| Crystal | Space group | System | measured | Method | Remark | Result |
|---|---|---|---|---|---|---|
| HfS₂ | Fd3̄m | biaxially strained by +2% in the (111) plane, cell otherwise fixed | HfS2 (P-3m1): band gap = 2.06 eV (an indirect gap, at 20 K, by optical transmittance and thermoreflectance, on a single crystal) | PBE | - | calculated band gap E_g 0.7 eV |
| Hf₄CN₃ | C2/m | initial structure: C2/m, variant 1 | - | r²SCAN+rVV10 | - | electronic density of states near the Fermi level (within about 0.4 eV) 0.243 states/eV per atom |
| Bi2CoAlO6 | Pmm2 | -2.4% biaxial strain in the (001) plane, other dimensions held | - | rev-vdW-DF2 | not the ground state | net magnetization 0.4 μ_B/atom |
| LiAgCl₂ | P4/mmm | - | - | PBEsol | - | theoretical density 4.050 g/cc; ⟨d_NN⟩ 2.670 angstrom; a-axis length 3.775 angstrom; unit-cell parameter c 5.342 angstrom; avg. NN distance at the Li site (6 neighbors) 2.670 angstrom |
| Cu₂TeSe | P6̄m2 | -3% isotropic strain within the (0001) plane | - | PBE | - | (0001) out-of-plane strain 4.830 % |
| InGaTe3 | R32 | - | - | MACE-MPA-0 (machine-learned potential) | - | elastic stiffness constant C11 51.62 GPa; elastic stiffness constant C12 57.17 GPa; elastic stiffness constant C13 25.81 GPa; elastic stiffness constant C33 48.72 GPa; elastic stiffness constant C44 -9.38 GPa |
| AlTaO₄ | Cmc2₁ | shear strain of +6.75% between the [001] and [010] directions | - | PBE | - | calculated direct gap E_g,dir 3.426 eV |
| HfZr2NbO8 | P-4m2 | +1.5% biaxial strain in the (110) plane | - | PET-OMat-S (machine-learned potential) | - | cell volume per atom 12 Å³/atom |
| PdBrCl | Cc | +1% strain applied along the [100] axis | - | rev-vdW-DF2 | - | hole conductivity effective mass (directional harmonic mean) 1.826 m_0; ΔE vs. the undeformed cell 0.095 meV atom⁻¹; σ (uniaxial, tension positive) 0.235 GPa |
| B2 LaTe | - | - | - | PET-MAD-S 1.6 (machine-learned potential) | - | VRH shear modulus G 21.72 GPa; Young's modulus E in the Hill approximation 57.27 GPa; relative energy (rocksalt phase = 0) 260.3 meV atom⁻¹; Poisson's ratio (Hill) 0.319; longitudinal sound velocity v_l (polycrystalline) 3.367 km/s; polycrystalline shear wave velocity 1.737 km/s |
| InAl₃S₆ | Cm | - | - | r2SCAN | - | E_form -1.1 eV atom⁻¹ |
| SrPbO2 | Pma2 | - | - | r2SCAN | doubtful: it includes the strain energy of another functional's geometry | E_form -2.1 eV atom⁻¹ |
| W2TeO9 | Cmmm | -2.4% uniaxial strain along [001] | - | HSE06@PBE | - | calculated direct gap E_g,dir 3.089 eV |
| Ba₃PdMnO₆ | R3̄c | - | - | r2SCAN | - | highest spin magnetic moment among all atomic sites 4.490 μB |
| Fe5CoNi4 | C2/m | +6.75% shear strain between [010] and [001] | - | PBE | - | net magnetization 1.7 μ_B/atom |
| MoS₂ | - | 2D sheet | - | revPBE | - | electronic density of states near the Fermi level (within about 0.2 eV) 0.410 states/eV per atom |
| LaB₆ | Pm3̄m | 8 GPa | - | WC | - | electronic density of states near the Fermi level (within about 0.2 eV) 0.122 states/eV per atom |
| YAlO₃ | Imma | +1.5% strain applied along the [001] axis | - | GW (G0W0@PBE) | - | calculated band gap E_g 6.2 eV |
| NbSeTe | P6̄m2 | - | - | PBE+D3(BJ) | without LO-TO splitting | ω_max(Γ) 289 cm-1 |
| CdHgSTe | Pmm2 | -1% isotropic strain within the (001) plane | - | PET-MAD-S 1.6 (machine-learned potential) | - | cell volume per atom 30 Å³/atom |
| In₂SeS | P6₃mc | - | - | PBEsol+D3 | - | minimum optical phonon frequency ω_min at the Γ point (imaginary modes negative) 23.47 cm-1 |
| Ga₈Se₅S₃ | Pm | - | - | PBE+D3(BJ) | - | theoretical density 4.635 g/cc; ⟨d_NN⟩ 2.401 angstrom; a-axis length 6.409 angstrom; unit-cell edge length b 3.703 angstrom; unit-cell parameter c 15.83 angstrom; conventional unit cell angle β 90.33 ° |
| CuInSnO4 | Pmc21 | - | - | PBEsol | - | cell volume per atom 12 Å³/atom |
| SnSeTe | - | sheet | - | PBE | - | minimum optical phonon frequency ω_min at the Γ point (imaginary modes negative) 22.81 cm-1 |